First-principles data

A15 Mo3Al [No. 223] by HSEsol → atomic volume 14.6 Å³/atom
Ca12Al14O33 [I-4] by r2SCAN+rVV10 (remark: the highest of several in any direction) → LO phonon frequency at Γ 940 cm-1
rock-salt sodium chloride [No. 225], using the r²SCAN-relaxed structure by G0W0 from r2SCAN → calculated minimum direct band gap 8.62 eV [experiment: band gap 8.5 eV]
B2 TiRu [No. 221] by PBE+D3 → lattice parameter a 3.046 Å [experiment: a = 3.067 Å (B2)]
thallium bismuth sulfide (TlBiS2) [No. 166] by B3LYP → calculated energy band gap 1.55 eV [experiment: band gap 0.4 eV]
HoPt2 [No. 227] by HSE06+D3 → lattice parameter a 7.495 Å [experiment: a = 7.591 Å (powder X-ray diffraction)]
CuCd(SeO3)2 [No. 14] by MS2 → lattice parameter a 7.486 Å, unit-cell parameter b 10.598 Å, c 7.272 Å, unit-cell angle β 93.87 deg
spinel mercury indium sulfide, using the r²SCAN-relaxed structure by evGW0 → calculated energy band gap 1.58 eV [experiment: band gap 2.0 eV (spinel, 300 K, direct, optical)]
δ-Y2S3 [P21/m] by revPBE → lattice parameter a 10.275 Å, unit-cell parameter b 4.071 Å, c 17.810 Å, unit-cell angle β 98.60 deg
gillespite I (BaFeSi4O10) by vdW-DF2 → lattice parameter a 7.654 Å, c 16.497 Å [experiment: a = 7.516, c = 16.077 Å (diffraction)]
GdVO4 [I41/amd] by r2SCANh → bulk modulus 137 GPa [experiment: bulk modulus 114.6 GPa (powder, ultrasonic measurements)]
NdB6 [Pm-3m] by vdW-DF2 → elastic constant C33 432 GPa, elastic constant C44 69.1 GPa, elastic constant C66 69.1 GPa [experiment: C44 59 GPa (single crystal, 200 K, ultrasonic)]
Na2In2SiS6 [No. 9] by r2SCAN+D4 → formation enthalpy -1.03 eV atom⁻¹
gadolinium hexaboride (GdB6) [No. 221] by BLYP → atomic volume 10.2 Å³/atom [experiment: volume 9.93 Å³/atom (diffraction)]
tricobalt tetrasulfide (Co3S4) [No. 227] by HSEsol → atomic volume 15.0 Å³/atom [experiment: volume 14.91 Å³/atom (diffraction)]
BaTe4O9 [No. 15] by r2SCAN, corrected for spin-orbit coupling → formation enthalpy -1.44 eV atom⁻¹
orthorhombic osmium diboride [No. 59] by r2SCAN0 → elastic constant C33 836 GPa, elastic constant C44 206 GPa, elastic constant C66 227 GPa
RbAg2SbS4 [No. 154] by DFT (PBEsol) → lattice parameter a 6.595 Å, c 16.548 Å [experiment: a = 6.63, c = 16.7 Å (diffraction)]
IrSn2 [No. 225] by SCAN → formation enthalpy -0.35 eV atom⁻¹
inverse spinel iron orthotitanate [No. 74] by r2SCAN0 → magnetic moment 0.00 μ_B/atom [experiment: Fe2TiO4 (ulvöspinel, Fd-3m): saturation moment per atom 0.029 μB (in a saturating field, approximate; weak net moment of a nominal antiferromagnet)]
B2 cesium chloride by AM05 → elastic constant C33 32.7 GPa, elastic constant C44 5.3 GPa, elastic constant C66 5.3 GPa [experiment: C44 8.07 GPa]
boron antimonide (BSb) [No. 216] by LAK → calculated minimum direct band gap 2.73 eV
lanthanum hafnate pyrochlore by optB86b-vdW (remark: without LO-TO splitting) → ω_max(Γ) 751 cm-1 [experiment: highest zone-centre phonon 755 cm⁻¹ (pyrochlore, powder, highest Raman-active mode, F2g, Raman spectroscopy)]
Cr3Si-type V3Ge by BLYP → G_iso 31.3 GPa, E_iso 88.4 GPa, ν (polycrystalline) 0.411, elastic constant C11 206 GPa, elastic constant C12 145 GPa, elastic constant C13 145 GPa [experiment: C11 296.6 GPa (single crystal, 300 K, ultrasonic pulse technique), C12 104.2 GPa (single crystal, 300 K, ultrasonic pulse technique)]
FeB-type YNi by r2SCAN meta-GGA → formation enthalpy -0.37 eV atom⁻¹
hexaindium heptasulfide (In6S7) [No. 11] by MS2 → lattice parameter a 9.132 Å, unit-cell parameter b 3.896 Å, c 17.287 Å, unit-cell angle β 101.91 deg [experiment: a = 9.088 Å (on the paper's own axes)]
A15 trivanadium silicide [No. 223] by r2SCANh → bulk modulus 213 GPa [experiment: bulk modulus 176 GPa (300 K)]
NdAlGe [No. 109] by RPBE → formation enthalpy -0.66 eV atom⁻¹
L12 Cu3Au by PBE+D3 → formation enthalpy -0.03 eV atom⁻¹ [experiment: formation enthalpy -28.45 kJ/mol (quoted from Orr)]
CsCuS6 [No. 2] by PBE+D3 → lattice parameter a 7.100 Å, unit-cell parameter b 10.666 Å, c 11.141 Å, angle between the b and c axes 74.56 deg, unit-cell angle β 86.32 deg, angle between the a and b axes 78.15 deg
Dy2S3 [Pnma] by HSE06+D3 (remark: 4f levels left out) → calculated energy band gap 1.35 eV [experiment: band gap 1.77 eV (orthorhombic)]
Na2CdGe2Se6 [No. 9] by r2SCAN+rVV10 → calculated energy band gap 1.91 eV